First-principles data

Sc3W2Se (space group Immm) by PBEsol => density of states within about 0.2 eV of the Fermi level 1.141 states/eV per atom
BaNi2As2 (space group P-3m1) by HSE06 => density of states within about 0.2 eV of the Fermi level 0.424 states/eV per atom
ScPt8 (space group I4/mmm) by rev-vdW-DF2 => density of states within about 0.2 eV of the Fermi level 0.953 states/eV per atom
TiRhZn (space group P4mm) by r2SCAN+rVV10 => density of states within about 0.2 eV of the Fermi level 0.482 states/eV per atom
Sr2Mg2Pt2Si3Ge (space group C2) by PBEsol (remark: doubtful) => density of states within about 0.2 eV of the Fermi level 0.375 states/eV per atom
MoFe3Si2 (space group P4/mmm), +1.6% uniaxial strain along [001], other dimensions held by HISS => density of states within about 0.2 eV of the Fermi level 0.255 states/eV per atom
Ti3NbMoSi3 (space group P4mm), at the lattice parameters of Ti3NbMoAl3 by optB86b-vdW => density of states within about 0.2 eV of the Fermi level 0.719 states/eV per atom, spin polarisation near the Fermi level -6.47 %, largest spin moment on one atom 0.429 μB
fct CoPt by TM => density of states within about 0.2 eV of the Fermi level 0.865 states/eV per atom, mean Fermi velocity 4.368 10⁵ m/s, spin polarisation near the Fermi level -55.72 %, largest spin moment on one atom 1.947 μB; vs experimental value: ordered moment = 1.7 μB (for Co, on a powder)
WTlOBr4 (space group C2/m), biaxially strained by +1.6% in the (100) plane, cell otherwise fixed by r2SCAN+rVV10 => density of states within about 0.2 eV of the Fermi level 0.876 states/eV per atom, mean in-plane stress, positive in tension 2.322 GPa
TaWS4 (space group P-6m2) by HSE06+D3(BJ) => density of states within about 0.2 eV of the Fermi level 0.301 states/eV per atom, shear modulus (Hill average) 52.11 GPa, Young's modulus (Hill average) 127.2 GPa, Poisson's ratio (Hill average) 0.221
Ti4C2PSe (space group P-6m2) by HSE06 => density of states within about 0.2 eV of the Fermi level 0.300 states/eV per atom
Ru3Zn2Si (space group Cmmm), at the lattice parameters of Ru3Al2Si by HSE06 => density of states within about 0.2 eV of the Fermi level 0.691 states/eV per atom
PtSnTe3S (space group P3m1), under uniaxial strain of +1% in the [11-20] direction by rev-vdW-DF2 => density of states within about 0.2 eV of the Fermi level 0.498 states/eV per atom, energy relative to the unstrained cell 0.434 meV/atom, uniaxial stress, positive in tension 0.561 GPa
SrCu2Sn2 (space group C2/m), under uniaxial strain of +2% in the [001] direction by WC => density of states within about 0.2 eV of the Fermi level 0.389 states/eV per atom
HfNi5 (space group Cmmm) by PBEsol => density of states within about 0.2 eV of the Fermi level 1.031 states/eV per atom
CrB-type YSi, under uniaxial strain of -0.8% in the [100] direction by AM05 => density of states within about 0.2 eV of the Fermi level 0.548 states/eV per atom, mean Fermi velocity 4.266 10⁵ m/s
AuAg (space group P-6m2) by vdW-DF3-opt1 => density of states within about 0.2 eV of the Fermi level 0.295 states/eV per atom, mean Fermi velocity 12.60 10⁵ m/s
Heusler YCu2In by PBEsol => density of states within about 0.2 eV of the Fermi level 0.342 states/eV per atom, mean Fermi velocity 6.759 10⁵ m/s, shear modulus (Hill average) 42.88 GPa, Young's modulus (Hill average) 112.2 GPa, elastic constant C11 142.1 GPa, elastic constant C12 74.89 GPa
Nb2Pd (space group Fmmm), -0.5% biaxial strain in the (100) plane by OFR2 => density of states within about 0.2 eV of the Fermi level 0.695 states/eV per atom, mean Fermi velocity 5.082 10⁵ m/s, energy relative to the unstrained cell 0.462 meV/atom, mean in-plane stress, positive in tension -0.779 GPa
RuRhAl2 (space group Fm-3m) by LDA (VWN) => density of states within about 0.2 eV of the Fermi level 0.302 states/eV per atom, mean Fermi velocity 7.811 10⁵ m/s
NiInGe (space group F-43m) by optB88-vdW => density of states within about 0.2 eV of the Fermi level 0.385 states/eV per atom, mean Fermi velocity 8.431 10⁵ m/s, shear modulus (Hill average) 27.13 GPa, Young's modulus (Hill average) 73.78 GPa, elastic constant C11 137.2 GPa, elastic constant C12 62.88 GPa
Nb2Cr3Mo (space group R-3m), biaxially strained by +1% in the (0001) plane, cell otherwise fixed by AM05 => density of states within about 0.2 eV of the Fermi level 1.237 states/eV per atom
LaNi2P2 (space group I4/mmm), external pressure of 2.5 GPa by PBEsol+SOC => density of states within about 0.2 eV of the Fermi level 0.380 states/eV per atom
Cu2GeS3 (space group Imm2) by PBEsol => density of states within about 0.2 eV of the Fermi level 0.097 states/eV per atom, energy relative to the Cmc21 structure -7.290 meV/atom
NbTaMo4 (space group Cmm2) by PBEsol => density of states within about 0.2 eV of the Fermi level 0.540 states/eV per atom, shear modulus (Hill average) 103.5 GPa, Young's modulus (Hill average) 273.0 GPa, Poisson's ratio (Hill average) 0.319, longitudinal speed of sound in a polycrystal 5.849 km/s, transverse speed of sound in a polycrystal 3.015 km/s
L12 TiCo3 (space group Pm-3m), +0.75% biaxial strain in the (001) plane by rSCAN (remark: doubtful) => density of states within about 0.2 eV of the Fermi level 0.840 states/eV per atom, mean Fermi velocity 2.812 10⁵ m/s, spin polarisation near the Fermi level -91.68 %, largest spin moment on one atom 1.343 μB
Sc2GeSb (space group R-3m), at the lattice parameters of Sc2SnSb by HSE06 => density of states within about 0.2 eV of the Fermi level 0.444 states/eV per atom, mean Fermi velocity 5.932 10⁵ m/s
3R-NbS2 (space group R3m), +1.5% shear strain between [11-20] and [0001] by HSE06+D3(BJ) => density of states within about 0.2 eV of the Fermi level 0.698 states/eV per atom, mean Fermi velocity 3.002 10⁵ m/s, energy relative to the unstrained cell 0.222 meV/atom, shear stress 0.264 GPa
NaIn3 (space group I4/mmm) by r2SCAN+rVV10 => density of states within about 0.2 eV of the Fermi level 0.384 states/eV per atom, mean Fermi velocity 10.97 10⁵ m/s
PdNb2S4Se2 (space group C2/m) by r2SCAN => density of states within about 0.2 eV of the Fermi level 0.163 states/eV per atom
Sr2PtAl (space group R3m), +2% uniaxial strain along [11-20], other dimensions held by HSE06 => density of states within about 0.2 eV of the Fermi level 0.672 states/eV per atom, mean Fermi velocity 5.300 10⁵ m/s, energy relative to the unstrained cell 2.680 meV/atom, uniaxial stress, positive in tension 1.105 GPa
Hf3ZrCN3 (space group I4mm), on the lattice of Hf3TiCN3 by HSE06 => density of states within about 0.2 eV of the Fermi level 0.211 states/eV per atom